Simulation summary

Task: estimate the PBEsol result for Y2Ti2O3S3 in #115.
Answer: average volume per atom 16.6 A^3/atom

Task: estimate the PET-OMat-S (machine-learned potential) result for ZnRuP2 in #160 ((0001) in-plane biaxial strain of +0.8%).
Answer: average volume per atom 19.2 A^3/atom

Q: What does PBE give for ZnBi2GeO6 in #146?
A: The average volume per atom is 13.1 A^3/atom.

Q: What does PET-OMAD-S (machine-learned potential) give for AlCNi3 in #221?
A: The average volume per atom is 10.4 A^3/atom.

Task: estimate the LDA result for ScPbPI2 in #187.
Answer: average volume per atom 36.4 A^3/atom

Q: What does PBEsol give for La3Fe2AlO9 in #65?
A: The average volume per atom is 11.0 A^3/atom.

Q: What does PET-OMat-S (machine-learned potential) give for zinc-blende Si0.5Ge0.5 (external pressure of 3 GPa)?
A: The average volume per atom is 21.1 A^3/atom.

Q: What does PBE+D3 give for HgMgSe2 in P3m1?
A: The average volume per atom is 27.6 A^3/atom.

Q: What does MEAM (force field) give for Ti3Ni3Al2 in Pm (+1% biaxial strain in the (001) plane)?
A: The average volume per atom is 14.0 A^3/atom.

Q: What does MACE-MPA-0 (machine-learned potential) give for zuktamrurite (iron diphosphide) ((001) in-plane biaxial strain of +4.5%)?
A: The average volume per atom is 13.2 A^3/atom.

Task: estimate the PBEsol result for Sr2CoMoO6 in #225 (external pressure of 2 GPa) (remark: doubtful).
Answer: average volume per atom 11.8 A^3/atom

Task: estimate the PBE result for ZrSi2N4 in #6 (+1% strain applied along the [100] axis).
Answer: average volume per atom 12.5 A^3/atom

Task: estimate the PET-OMat-S (machine-learned potential) result for YAlB2N4 in #6.
Answer: average volume per atom 10.6 A^3/atom

Task: estimate the PBEsol result for cubic perovskite rubidium zinc fluoride in #221 ((110) in-plane biaxial strain of -1%).
Answer: average volume per atom 13.7 A^3/atom
Experimentally, unstrained RbZnF3 (P63/mmc) has a volume of 14.50 Å³/atom (diffraction).

Task: estimate the EAM (force field) result for Fe2PtPd in #123 ((100) in-plane biaxial strain of -3%).
Answer: average volume per atom 12.7 A^3/atom

Task: estimate the PBEsol result for ZrSi3C2Ge2 in R3m (at 16 GPa).
Answer: average volume per atom 13.3 A^3/atom

Task: estimate the SevenNet-l3i5 (machine-learned potential) result for Sr2TiTaO6 in P4/mmm.
Answer: average volume per atom 13.0 A^3/atom

Task: estimate the PBE result for TiNbO4 in Cmmm.
Answer: average volume per atom 11.3 A^3/atom

Q: What does PBE give for ordered GeS0.2Te0.8 in #139 (external pressure of 2 GPa)?
A: The average volume per atom is 25.0 A^3/atom.

Task: estimate the EAM (force field) result for Co9Pd5 in P3m1.
Answer: average volume per atom 12.6 A^3/atom

Q: What does PBE give for Mg3Zn5SSe7 in #6 ((010) in-plane biaxial strain of +3%)?
A: The average volume per atom is 25.3 A^3/atom.

Q: What does r2SCAN give for LuIn3 in #221?
A: The average volume per atom is 23.8 A^3/atom.
Measurements on LuIn3 (Pm-3m) find a volume of 23.59 Å³/atom (diffraction).

Q: What does GFN1-xTB (tight binding) give for CuPt-ordered GaAlAs2 in R3m (-1.5% uniaxial strain along [0001])?
A: The average volume per atom is 22.7 A^3/atom.

Task: estimate the PBE result for NiAs-type SnCu in #194.
Answer: average volume per atom 19.3 A^3/atom
In experiments on SnCu (P63/mmc), the volume is 19.33 Å³/atom (diffraction).